Calculated properties

Calculations on SrIn2N2 (space group P63/mmc) with r2SCAN+D3(BJ)+SOC yield an enthalpy of formation of -0.52 eV atom⁻¹. Calculations on vanadium replacing S in GaS (space group R-3m) (7.14% V substitution) with HSE06+D3(BJ) (remark: doubtful) yield a computed largest spacing between adjacent energy levels near the Fermi level of 0.936 eV. In experiments on GaS (3-layer polytype, R-3m), the band gap is 2.55 eV (film, room-temperature photoluminescence). With r2SCAN, we obtain for Re<sub>4</sub>CrSi<sub>3</sub> (space group I4/mcm) a density of states within about 0.4 eV of the Fermi energy of 0.746 states/eV per atom. With PET-OMat-S (machine-learned potential), we obtain for FeCo<sub>4</sub>Pt<sub>5</sub> (space group Pmmm) a Hill shear modulus of 95.52 GPa, an aggregate Young's modulus Y (VRH) of 237.7 GPa, a polycrystalline Poisson's ratio ν (Hill average) of 0.244, an aggregate compressional wave velocity V<sub>P</sub> of 4.266 km/s, a polycrystalline transverse sound velocity of 2.482 km/s and a Debye temperature Θ<sub>D</sub> from the average sound velocity of 343.7 K. With LDA, we obtain for the (11-20) surface of Na2CdSTe (space group P3m1) (4.6 Å film) (remark: doubtful: it includes the strain energy of another functional's geometry) a surface energy γ of 0.38 J/m^2. With r2SCAN, we obtain for a neutral Hf vacancy in HfZrCSb (space group P-3m1) (32-atom cell) a mean radial shift ⟨Δr⟩ of the defect's first neighbours (negative if inward) of 0.131 Å and a largest displacement magnitude among host-lattice atoms of 0.131 Å. Calculations on the (100) face of Y<sub>5</sub>PtSe<sub>4</sub> (space group I4/mmm) (4.0 Å thin film) with r2SCAN yield a density of states within about 0.2 eV of the Fermi energy of 1.108 states/eV per atom. Calculations on a freestanding sheet of InGa<sub>3</sub>TeSe<sub>3</sub> (space group Cm) (1 ML) with LDA (remark: doubtful) yield an IP of 5.41 eV. With PBEsol, we obtain for a neutral In-site vacancy (next to 1 As and 3 Sb) in InGa<sub>2</sub>AsSb<sub>2</sub> (space group Pm) (24-atom supercell, elemental reference states) (remark: doubtful) a formation energy E<sub>f</sub> of 1.78 eV. With HSE06, we obtain for the (110) face of Ba<sub>2</sub>SrCa (space group P4mm) (10.1 Å thin film) a vacuum work function of 2.42 eV. Calculations on a neutral Sn-site vacancy (next to 6 Se) in Ti<sub>2</sub>Sn<sub>2</sub>SSe<sub>7</sub> (space group P1) (36-atom supercell, elemental reference states) with PET-OMat-S (machine-learned potential) (remark: doubtful: it includes the strain energy of another functional's geometry) yield a formation energy E<sub>f</sub> of 1.99 eV. With HISS, we obtain for the (101) face of PdNiSn<sub>4</sub> (space group P4/mmm) (3.7 Å thin film) (remark: doubtful) a density of states within about 0.2 eV of the Fermi energy of 0.497 states/eV per atom.